DFT results

Task: estimate the PBEsol, quasi-harmonic to first order result for YB2C2 (Pbam).
Answer: orientationally averaged linear TEC α at room temperature (GGA-PBEsol) 4.9 ppm/°C, DFT-PBEsol average linear TEC in the range 300–1000 K 6.5 ppm/°C, thermodynamic Gruneisen parameter γ_th from PBEsol at room temperature 1.10 and PBEsol temperature derivative of pressure at constant volume at room temperature 2.45 MPa/K

Q: What does r²SCAN+rVV10 give for cubic Nb1 Te2 (Fd-3m)?
A: The spin polarization of the current (negative for minority spin) is 10 %.

Task: estimate the DFT (r2SCAN) result for cubic Bi1 Ni1 Zr1 (F-43m).
Answer: ρ_calc 9.81 g/cm³, formation energy ΔE_cp relative to the most competing phases 87 meV per atom, energy of cohesion 4.58 eV per atom and density of states at the Fermi level 0.65 per eV per atom

Q: What does DD-r²SCANH with spin-orbit coupling give for rhombohedral BaTiO3?
A: The offset of the lowest direct gap above the band gap computed with DD-r²SCANH is 0.26 eV.

Task: estimate the DFT (r2SCAN) result for orthorhombic Hg2 In1 Mg3 (Pmma).
Answer: width of the energy window where the principal components of Re ε differ in sign 0.00 eV, chroma in the L*a*b* color space 9, CIELAB L* 91, redness (a*) 7, b* color value (+ yellow, − blue) 5 and smallest principal plasma frequency ħω_p 6.69 eV

Q: What does r²SCAN+rVV10 give for cubic Mg2 Te1 Zn1 (Fm-3m)?
A: The net spin moment is 0.00 μB/atom.

Task: estimate the DFT (r2SCAN) result for YbNi2GeP (I4mm).
Answer: phonon-limited electrical resistivity at room temperature in the lowest-resistivity direction 12.53 μΩ-cm, maximum-to-minimum directional resistivity ratio 1.80, Ziman resistivity ρ_e-ph at T = 77 K (r²SCAN) 2.79 μΩ-cm, r2SCAN phonon-limited TCR at room temperature 0.37 % per K, r2SCAN Drude scattering time τ at room temperature 16.0 fs and Drude plasma frequency calculated with r2SCAN 4.15 eV

Task: estimate the r²SCAN, for the best-conducting or the mean polarisation result for Li2AlGe3 (P-4m2) (remark: above a zero of ε1 at 1.03 eV that is too damped to count).
Answer: lowest plasmon energy for the electric field along the most conductive direction or averaged over directions 15.13 eV

Task: estimate the r²SCAN+D4 result for ICl3 (P-1).
Answer: average volume per atom 30.7 Å3/atom
Experimentally, it has a volume of 30.47 Å³/atom (diffraction).

Q: What does hybrid DFT (HSE06) give for trigonal Ba1 Ge1 H1 In1 (P3m1)?
A: The theoretical smallest direct band-gap energy E_g,dir is 0.86 eV.

Q: What does phonons alone in r²SCAN, at 300 K give for TiAl3 (I4/mmm)?
A: The r2SCAN electron mean free path at room temperature is 16.7 nm.

Q: What does r²SCAN+rVV10 give for cubic Cs2SnBr6?
A: The theoretical Kane energy at the minimum direct band gap is 0.00 eV and the theoretical absorption onset offset E_onset − E_g is 0.42 eV.